First-principles data

Cd5Se2Te3 (space group R-3m, No. 166) by DFT (LDA) -> formation energy per atom -0.32 eV/atom
V2CN (space group P-3m1, No. 164), ferromagnetic configuration by DFT-PBEsol -> formation energy per atom -0.77 eV/atom
LuFeCrO4 (space group R3m) by DFT-PBE -> formation energy per atom -2.20 eV/atom
high-temperature cubic Ni3Sn by DFT-r2SCAN -> formation energy per atom -0.08 eV/atom; vs expt.: Ni3Sn (MgCd3 type, P63/mmc): formation enthalpy -24.6 kcal/mol (298 K)
CdZn2In2O6 (space group R3m, No. 160) by DFT-r2SCAN (remark: doubtful: it includes the strain energy of another functional's geometry) -> formation energy per atom -1.59 eV/atom
ZnFe2Se4 (space group Fd-3m, No. 227), ferromagnetic configuration by DFT-PBEsol (remark: doubtful: it includes the strain energy of another functional's geometry) -> formation energy per atom -0.31 eV/atom
InCuO (space group Cmme, No. 67) by DFT (LDA) -> formation energy per atom -0.60 eV/atom
PbSi5N8 (space group R-3m, No. 166) by DFT-r2SCAN -> formation energy per atom -0.48 eV/atom
Fe4Pd (space group Fmmm, No. 69) by MACE-MPA-0 (machine-learned potential) -> formation energy per atom 0.06 eV/atom
MgZn2Se3 (space group Immm) by revPBE (remark: doubtful: it includes the strain energy of another functional's geometry) -> formation energy per atom -0.61 eV/atom
PNb2VO10 (space group Pm, No. 6) by LAK (remark: doubtful: it includes the strain energy of another functional's geometry) -> formation energy per atom -2.51 eV/atom
Na2CoFeF6 (space group C2/m, No. 12) by DFT-r2SCAN (remark: doubtful: it includes the strain energy of another functional's geometry) -> formation energy per atom -2.56 eV/atom
Sn2HfTiO6 (space group Pmm2, No. 25) by DFT-PBE -> formation energy per atom -2.40 eV/atom
PbSi (space group I-4m2, No. 119) by rSCAN -> formation energy per atom 0.62 eV/atom
orthorhombic MgSiN2 by DFT-r2SCAN (remark: doubtful: it includes the strain energy of another functional's geometry) -> formation energy per atom -1.42 eV/atom
Ni2AuInBi (space group P3m1, No. 156) by LAK (remark: doubtful: it includes the strain energy of another functional's geometry) -> formation energy per atom 0.11 eV/atom
CuZrH6 (space group R-3m, No. 166) by BLYP (remark: doubtful: it includes the strain energy of another functional's geometry) -> formation energy per atom 0.17 eV/atom
TiV2NbSe8 (space group Cmm2, No. 35) by BLYP (remark: doubtful: it includes the strain energy of another functional's geometry) -> formation energy per atom -0.67 eV/atom
TaWCr2P4 (space group Amm2, No. 38) by DFT-PBEsol -> formation energy per atom -0.63 eV/atom
GeSb2Se2Te2 (space group I-4m2, No. 119) by AM05 -> formation energy per atom -0.06 eV/atom
Al3AsSe3 (space group R3m, No. 160) by PET-OMat-S (machine-learned potential) -> formation energy per atom -0.07 eV/atom
LuTlTe2 (space group I4/mcm, No. 140) by WC (remark: doubtful: it includes the strain energy of another functional's geometry) -> formation energy per atom -0.77 eV/atom
GaBAs2 (space group R3m, No. 160) by SevenNet-0 (machine-learned potential) -> formation energy per atom 0.00 eV/atom
WReS2Se2 (space group P3m1, No. 156) by PBE+D3(BJ) -> formation energy per atom -0.50 eV/atom
alpha-ZrSi (space group Pnma, No. 62) by rSCAN (remark: doubtful: it includes the strain energy of another functional's geometry) -> formation energy per atom -1.00 eV/atom; vs expt.: formation enthalpy -37 kcal/mol, or -0.802 eV/atom (FeB type, 298 K)
AgBaGaF6 (space group P312, No. 149) by DFT-PBEsol (remark: doubtful: it includes the strain energy of another functional's geometry) -> formation energy per atom -2.67 eV/atom
K2MoCl6 (space group Fm-3m) by SCAN (remark: doubtful: it includes the strain energy of another functional's geometry) -> formation energy per atom -1.65 eV/atom; vs expt.: formation enthalpy -1475 kJ/mol, or -1.699 eV/atom (single crystal, 298 K)
NaBeAs (space group P63/mmc) by DFT-PBEsol -> formation energy per atom -0.37 eV/atom
YTaO4 (space group P-4m2, No. 115) by DFT-PBEsol -> formation energy per atom -3.14 eV/atom; vs expt.: YTaO4 (M' monoclinic, P2/c): formation enthalpy -2067 kJ/mol, or -3.571 eV/atom (powder, 298 K, oxide melt solution calorimetry with literature oxide enthalpies)
TaCoCuAl (space group P4mm) by DFT-PBEsol (remark: doubtful: it includes the strain energy of another functional's geometry) -> formation energy per atom -0.26 eV/atom
Mn3AgN (space group P-4m2, No. 115) by MACE-MPA-0 (machine-learned potential) (remark: doubtful) -> formation energy per atom -0.12 eV/atom
Hg2SSe (space group P-4m2) by DFT-PBEsol -> formation energy per atom -0.18 eV/atom